TaNb₃W₃Mo (space group R3m)
functional: r2SCAN
D(E) averaged from about 0.4 eV below to about 0.4 eV above EF: 0.717 states/eV per atom

Au2Cu (space group I4/mmm), (001) surface, 22.9 Å film
functional: PBEsol
remark: doubtful
D(E) averaged from about 0.2 eV below to about 0.2 eV above EF: 0.265 states/eV per atom

Cd₂SPo (space group I4̄2d), Bi_Po, 1 in 8
functional: HSE06
computed widest DOS gap near the Fermi level EF: 0.304 eV
computed energy gap between occupied and unoccupied states: 0.304 eV
net spin magnetization integrated over the cell: 1 Bohr magnetons
largest atomic spin magnetic moment: 0.278 Bohr magnetons

chalcopyrite copper aluminium diselenide (space group I4̄2d)
functional: PBEsol
V/N: 21.3 A^3/atom
experimental value: volume = 21.54 Å³/atom (diffraction)

TaCrN (space group P31m), (101̄0) facet, 4.4 Å film
functional: PBEsol+DMFT
largest persistent d-electron local moment in the paramagnet: 3.202 Bohr magnetons
largest instantaneous d-shell magnetic moment: 3.495 Bohr magnetons

Mg₅Rh₆Te (space group Cmmm)
functional: PBEsol
remark: without LO-TO splitting
ω_max(Γ): 342 cm⁻¹

ZrSeTe, Bi_Se in a sheet, 1 in 12
functional: r2SCAN
lattice parameter a: 3.910 angstrom
thickness between the outermost atoms: 3.793 angstrom
mean dopant–neighbour distance over the 3 closest atoms: 2.944 angstrom
change in the in-plane area per atom: -0.681 %

W₂GeSi₃ (space group P2₁/m), (001) facet, 7.9 Å film
functional: PBEsol
surface formation energy: 2.54 J/m2